First-principles data

When TaZrW2 (P2/m) (on the lattice of TaNbW2) is calculated with AM05, the density of electronic states g(E) within roughly 0.2 eV on either side of the Fermi level is 1.038 states/eV per atom and the mean Fermi speed is 4.579 10⁵ m/s.
When cubic F$_2$Sr is calculated with PET-MAD-S 1.6+D3(BJ) (machine-learned potential), the enthalpy of formation is -4.32 eV per atom. In experiments on it, the formation enthalpy is -1214 kJ/mol (298 K).
We ran PET-OMAD-S (machine-learned potential) on trigonal ordered ZnS$_{0.5}$Se$_{0.5}$ (P3m1) (under biaxial strain of -2.4% in the (0001) plane) and found that its energy difference ΔE with respect to the unstrained lattice is 10.74 meV atom⁻¹ and its average in-plane normal stress (+ tensile, − compressive) is -3.549 GPa.
We ran LDA on trigonal Hf$_2$S$_6$Zr (P$\bar{3}$m1) ([11$\bar{2}$0]–[1$\bar{1}$00] shear strain: +1.5%) and found that its direction-averaged hole mass m$_h$ (harmonic mean) is 0.619 m_0.
We ran LDA on cubic CdLi$_3$ (Fm$\bar{3}$m) (uniaxial [111] strain of -1.5%) and found that its calculated E$_g$ is 0.00 eV.
We ran PW91 on tetragonal Ba$_2$O$_9$SrZr$_3$ (P4/mmm) and found that its calculated E$_g$ is 3.21 eV.
We ran PBE on orthorhombic CaHf$_2$O$_6$Pb (Amm2) (remark: doubtful: it includes the strain energy of another functional's geometry) and found that its structural energy difference relative to the P4/mmm form is -31.84 meV atom⁻¹.
When rhombohedral ordered Ga$_{0.4}$Al$_{0.6}$As (R3m) is calculated with GFN1-xTB (tight binding), the cell volume per atom is 22.6 A^3/atom.
When fluorite O$_2$Zr (external pressure of 5 GPa) is calculated with PBEsol, the direction-averaged hole mass m$_h$ (harmonic mean) is 0.701 m_0.
We ran PBE on orthorhombic Al$_2$Co$_2$TiW (Imm2) and found that its cell volume per atom is 13.3 A^3/atom.
When CsAuBr2Cl (Cm) is calculated with PBEsol, the enthalpy of formation is -1.05 eV per atom.
We ran PBE on Pd and found that its cell volume per atom is 15.5 A^3/atom. Measurements on it find a volume of 14.75 Å³/atom (diffraction).